First-principles data

MACE-MPA-0 (machine-learned potential) gives a neutral Pt antisite on the Ni site (PtNi) in Zr$_2$PtNiGe$_4$ (space group Pm) (32-atom cell, from the pure elements) (remark: doubtful: it relaxed to a cell whose proportions differ from the given one's by over 8%) an E$_f$ of -0.65 eV.
PBEsol predicts that MgGa2Al2 (space group I4/mmm) (remark: doubtful) has a near-Fermi-level density of states (DOS, window half-width ≈ 0.4 eV) of 0.294 states/eV per atom.
MS0 gives BaCaAu$_2$ (space group Fm$\bar{3}$m) (remark: doubtful: it includes the strain energy of another functional's geometry) a ΔE$_f$ of -0.68 eV/atom.
r²SCAN+rVV10 predicts that the orthorhombic perovskite NaCoF$_3$(100) surface (11.2 Å film) (remark: not the ground state) has a valence band maximum below the vacuum level of 5.27 eV.
When La3NbO7 (Cmcm) is measured, the volume is 15.01 Å³/atom (diffraction). HSE06 predicts that La$_3$NbO$_7$ (space group Cmcm) has a volume per atom of 14.9 Å3/atom.
r²SCAN+rVV10 gives germanium(II) sulfide (space group Amm2) a near-Fermi-level density of states (DOS, window half-width ≈ 0.4 eV) of 0.063 states/eV per atom.
r2SCAN gives Ti$_3$Ru$_3$IrPt$_2$Sn$_3$ (space group Imm2) a calculated VBM–CBM gap of 0.00 eV.
PET-OMat-S (machine-learned potential) predicts that RhPtNi2 (space group P4mm) (remark: without LO-TO splitting) has a highest optical phonon frequency at Γ of 250 cm^-1.
PBEsol gives Ta substituting for Hf in a sheet of HfZr2S6 (1 in 4) (remark: doubtful: the k-mesh, or the interpolation on it, may be too coarse) a net spin magnetic moment per cell of 0.308 μ_B and a max. atomic spin moment m$_s$ of 0.025 μ_B.
PET-OMat-S (machine-learned potential) gives Ba$_4$SnTe$_3$S$_{12}$ (space group Pm) a ΔE$_f$ of -0.92 eV/atom.
MS-PBEl gives Sn replacing In (SnIn) in Hf$_2$Nb$_2$In (space group I4/mmm) (1 in 5) a near-Fermi-level density of states (DOS, window half-width ≈ 0.4 eV) of 0.867 states/eV per atom.
SevenNet-0 (machine-learned potential) predicts that PtRhNiAl3 (space group I4/mmm) has a Hill-averaged shear modulus G$_H$ of 27.76 GPa, an aggregate Young's modulus Y (VRH) of 76.91 GPa, a Γ-point frequency of the computational cell's topmost phonon branch of 335.1 cm^-1, a VRH Poisson's ratio of 0.385, a speed of sound (longitudinal, polycrystalline) of 4.070 km/s and a polycrystalline shear wave velocity of 1.759 km/s.
r2SCAN gives a neutral Hf vacancy defect (VHf) (site 1 of 2) in Hf$_3$TiN$_2$ (space group Amm2) (24-atom cell) an average outward movement of the atoms coordinating the defect site of 0.040 Å and a maximum atomic displacement in the host lattice of 0.139 Å.
r2SCAN predicts that a neutral Cu vacancy defect (VCu) (site 1 of 4) in Mo$_3$Cu$_4$Al$_4$ (space group Cm) (33-atom cell, from the pure elements) has an E$_f$ of 1.51 eV.
HSE06 gives BaPb2SrO4 (space group Cmmm) (remark: doubtful) a harmonic mean of the directional hole effective masses of 0.183 m₀.
HSE12s predicts that the Au$_2$Sn$_2$Sb(010) surface (space group Cmc2$_1$) (6.3 Å film) has a calculated VBM–CBM gap of 0.00 eV.
PBEsol predicts that the CoAuIn$_3$(11$\bar{2}$0) surface (space group P3m1) (4.5 Å film) has a specific surface energy of 0.91 J/m².
r²SCAN+rVV10 gives a neutral Mo vacancy defect (VMo) in W$_2$MoSe$_2$Te$_4$ (space group P3m1) (36-atom cell, from the pure elements) (remark: doubtful) an E$_f$ of 3.10 eV.
PET-OMAD-S (machine-learned potential) predicts that Sc$_6$IrSb$_2$ (space group P$\bar{6}$2m) has a Hill-averaged shear modulus G$_H$ of 38.88 GPa, an aggregate Young's modulus Y (VRH) of 100.2 GPa, a c$_{11}$ of 128.4 GPa, a c$_{12}$ of 61.85 GPa, a c$_{13}$ of 61.55 GPa and a c$_{33}$ of 94.62 GPa.
mBJ predicts that SnSiBi2Te6 (space group P31m) has a harmonic mean of the directional hole effective masses of 0.428 m₀.
HSE06 predicts that the CsThS$_2$F(010) surface (space group P2$_1$/m) (4.2 Å film) has a calculated VBM–CBM gap of 3.63 eV.
HSE06 gives the Cu$_3$Nb$_2$O$_8$(001) surface (space group P$\bar{1}$) (11.5 Å film) (remark: not the ground state) an electron affinity χ of 5.66 eV.
BLYP gives Ge$_5$SSe$_3$Te (space group R3m) a harmonic mean of the directional hole effective masses of 0.366 m₀.
PBEsol gives the RuPtNi$_2$Al$_2$(110) surface (space group P4mm) (7.9 Å film) a specific surface energy of 2.08 J/m².
r2SCAN gives the Rh$_5$NiIn$_6$(001) surface (space group P2/m) (20.5 Å film) a mean distance to the closest neighbouring atom of 2.722 Å, a geometric slab thickness excluding atomic radii of 18.61 Å and a shortest nearest-neighbor distance of 2.630 Å.
HSE03 predicts that Hf$_7$ZrN$_8$ (space group P$\bar{1}$) has a near-Fermi-level density of states (DOS, window half-width ≈ 0.4 eV) of 0.284 states/eV per atom.
r²SCAN+SOC gives Ga replacing Ge (GaGe) in Ca$_3$Ru$_4$Ge$_4$ (space group I$\bar{4}$3m) (1 in 12) (remark: doubtful: it includes the strain energy of another functional's geometry) an energy of substitution of 0.52 eV.
LDA predicts that Sn replacing Fe (SnFe) in iron(III) arsenate (space group C2) (1 in 4) (remark: doubtful: the moment doesn't fit the electron count, so bands are partly filled on this k-mesh) has a net spin magnetic moment per cell of 4.68 μ_B and a max. atomic spin moment m$_s$ of 3.925 μ_B.
LDA gives a neutral K interstitial in K2NaAg3C6N6 (space group P-31m) (54-atom cell, from the pure elements) (remark: doubtful: it includes the strain energy of another functional's geometry) an E$_f$ of -1.36 eV.
PBEsol predicts that the ZrFeRhGa(110) surface (space group F$\bar{4}$3m) (6.5 Å film) (remark: doubtful) has a specific surface energy of 2.09 J/m².
HSE06 gives a neutral Pd antisite on the Nb site (PdNb) (8-fold site) in Nb$_8$Pd (space group I4/mmm) (27-atom cell, Pd-rich) (remark: doubtful: it includes the strain energy of another functional's geometry) an E$_f$ of -0.25 eV.
PET-OMat-S (machine-learned potential) predicts that Si replacing Ge (SiGe) in La$_2$Ni$_2$GeAs (space group P$\bar{6}$m2) (1 in 4) has an energy of substitution of 0.02 eV.